Computed values

Sb4(BO4)(PO4)3 (Cm)
functional: hybrid DFT (HSE06)
theoretical direct gap Eg^dir: 1.45 eV

Ge₃SiO₈ (P3₂21, no. 154)
functional: r²SCAN0
net spin moment: 0.00 μB/atom

(011)-oriented SnRh₂As surface (P2₁/c, no. 14)
functional: DFT (r2SCAN)
work function: 4.78 eV

La2MgNiO6 (R-3)
functional: r²SCAN+U
B0: 168 GPa

Zr4Os2N (Fd-3m), (100) surface
functional: DFT (r2SCAN)
E_surf: 2.33 J/m2

Ni₃V₃Nb₆C₂ (Imm2, no. 44)
functional: DFT (r2SCAN)
formation enthalpy: -0.38 eV/atom

GaZnAgTe₃ (Cm, no. 8)
functional: hybrid DFT (HSE06)
theoretical VBM–CBM gap: 0.91 eV

Cu₄YP₂ (P4₂/mnm, no. 136)
functional: DFT (r2SCAN)
B0: 132 GPa

(132)-oriented NiMg₅Nd surface (Cmcm, no. 63), ISPIN = 1
functional: DFT (r2SCAN)
work function: 3.41 eV

(211)-oriented CoNb₄Si surface (P4/mcc, no. 124), ISPIN = 1
functional: DFT (r2SCAN)
work function: 4.27 eV

Cs4AuCl (P2/m)
functional: r²SCAN+rVV10
formation enthalpy: -0.83 eV/atom

InZnKSe₃ (Cmcm, no. 63)
functional: hybrid DFT (HSE06)
theoretical direct gap Eg^dir: 1.88 eV
theoretical SOC-corrected band gap: 1.73 eV

(210)-oriented AuReTa₆ surface (Pm3̄, no. 200)
functional: r²SCAN+rVV10
E_surf: 3.27 J/m2

brannerite-type V₂MgO₆
functional: hybrid DFT (HSE06)
theoretical direct gap Eg^dir: 4.17 eV

CoFeV₂Zr₂ (C2/m, no. 12)
functional: DFT (r2SCAN)
volume: 15.3 A^3/atom

GaCoFe₂ (F4̄3m, no. 216)
functional: DFT (r2SCAN)
minimum plasma energy ħω_p over all directions: 6.43 eV
largest principal value of the plasma frequency tensor: 6.43 eV
plasma frequency along the a axis: 6.43 eV
Drude plasma frequency for E ∥ b: 6.43 eV
intraband plasma frequency for c-axis polarisation: 6.43 eV
RMS Fermi velocity vF,rms: 5.23 10⁵ m/s

orthorhombic Co₂P, ISPIN = 1
functional: DFT (r2SCAN)
volume: 10.3 A^3/atom
experimental value: Co2P (Pnma): volume = 10.92 Å³/atom (diffraction)

CdI2-type PtO₂, iron dopant on a platinum site
functional: the study of a defect (r²SCAN+rVV10, along one configuration coordinate)
defect emission linewidth (FWHM) at T = 300 K: 0.18 eV

Hg2InBi5 (Cm), (22-1) surface
functional: r²SCAN+rVV10
E_surf: 0.46 J/m2

Li2Cu3Ga (R-3m)
functional: DFT (r2SCAN)
net spin moment: 0.00 μB/atom

(101̄1)-oriented BeZrSi surface (P6₃/mmc, no. 194)
functional: DFT-PBEsol
E_surf: 2.48 J/m2

LuLaO₂ (R3̄m, no. 166)
functional: DFT (r2SCAN)
rigidity modulus: 96 GPa
elastic modulus (E): 232 GPa

HfMn3 (P3m1), no spin
functional: DFT (r2SCAN)
B0: 223 GPa

chalcopyrite ZnSiAs₂
functional: DD-r²SCANH with spin-orbit coupling
DD-r²SCANH Eg(min. direct) − Eg(fundamental): 0.00 eV

Sr4ZnSi3 (Amm2)
functional: DFT (r2SCAN)
remark: the magnetic order is undecided
net spin moment: 0.06 μB/atom

(001)-oriented CuZrSiP surface (P4/nmm, no. 129)
functional: RPA, on RPBE's structures
RPA adsorption energy of CO: -0.81 eV

chalcopyrite CdGeP2 (I-42d)
functional: HSE06+D3
net spin moment: 0.00 μB/atom

SiPN3 (P21)
functional: hybrid DFT (HSE06)
theoretical direct gap Eg^dir: 5.90 eV

HfZr4N4 (I4/m)
functional: DFT (r2SCAN)
rigidity modulus: 123 GPa
elastic modulus (E): 311 GPa

(011̄2)-oriented Zn₄Mg₇CaO₁₂ surface (P3m1, no. 156)
functional: DFT (r2SCAN)
E_surf: 1.42 J/m2

brownmillerite In₂Sr₂O₅
functional: r²SCANh
formation enthalpy: -2.36 eV/atom

thorium brannerite (Ti₂ThO₆)
functional: TASK
theoretical VBM–CBM gap: 3.81 eV